First-principles data

When undoped NiC2N2S2 (C2/m) is measured, the band gap is 2.5 eV (powder, diffuse reflectance). At the HISS level, a Fe-on-Ni substitution in NiC₂N₂S₂ in C2/m, monoclinic (substituted fraction x = 1/4) shows a calculated widest gap in the density of states around EF of 3.148 eV, a calculated highest occupied to lowest unoccupied eigenvalue gap of 3.148 eV, a net spin magnetization integrated over the cell of 8 μB and a maximum local spin moment of 1.771 μB.
According to r2SCAN, a neutral He interstitial defect in LaHfGe₃ in P6₃/mmc, hexagonal (30 atoms/cell) has an average DOS within approximately ±0.4 eV of the Fermi level of 0.235 states/eV per atom.
At the r2SCAN level, a Cr-on-Co substitution in CoPtF₆ in P3̄1c, trigonal (x_Cr = 25%) shows a net spin magnetization integrated over the cell of 11 μB and a maximum local spin moment of 2.687 μB.
When bulk SnS (Pnma) is measured, the band gap is 1.08 eV (300 K, optical absorption). According to HISS+SOC, a (001) slab of tin monosulfide (SnS) in P4/nmm, tetragonal (17.2 Å slab) has a calculated electronic band gap of 1.4 eV.
According to PBEsol, VIr2 in I41/amd has an a-axis length of 3.768 Å, a unit cell dimension c of 23.04 Å, a density of 17.68 g/cc, an avg. NN distance rNN of 2.647 Å and a min. internuclear distance of 2.638 Å.
Experiment gives Rb2TeBr6 (Fm-3m) an optical gap of 2.0 eV (300 K, diffuse reflectance). According to HSE06, rubidium hexabromotellurate (Rb₂TeBr₆) in I4/m, tetragonal has a calculated widest gap in the density of states around EF of 2.682 eV and a calculated highest occupied to lowest unoccupied eigenvalue gap of 2.682 eV.
According to HISS, a Hf-on-W substitution (next to 4 Ta and 4 W) in Ta₂W₅ in R3̄m, rhombohedral (substituted fraction x = 1/20) has an average DOS within approximately ±0.4 eV of the Fermi level of 0.405 states/eV per atom.
According to PBEsol, Au substituting for Zn (site 1 of 3) in EuZn11 in I41/amd (1 in 22) has an a-axis length of 10.48 Å, a unit cell dimension c of 6.711 Å, a ⟨dNN⟩ (dopant site, 12-fold coordination) of 2.815 Å and an atomic volume change ΔΩ/Ω0 of 0.583 %.
At the r2SCAN level, Sb substituting for Cd in Na6CdGe2 in C2/m (1 in 4) shows an a-axis length of 10.04 Å, a b of 5.089 Å, a unit cell dimension c of 9.560 Å, a ⟨dNN⟩ (dopant site, 2-fold coordination) of 2.805 Å and an atomic volume change ΔΩ/Ω0 of 1.089 %.
According to LDA, a P-on-C substitution in orthorhombic ditungsten carbide (substituted fraction x = 1/8) (remark: doubtful: it includes the strain energy of another functional's geometry) has an energy of substitution of 2.3 eV.
According to optB88-vdW, Y₂Pd₆PS₇ in I222, orthorhombic (intermediate pair configuration) has an average DOS within approximately ±0.4 eV of the Fermi level of 0.248 states/eV per atom.
According to LDA, a Re-on-Si substitution in dizirconium silicide (Zr₂Si) in I4/mcm, tetragonal (x_Re = 12.5%) has an average DOS within approximately ±0.4 eV of the Fermi level of 0.802 states/eV per atom.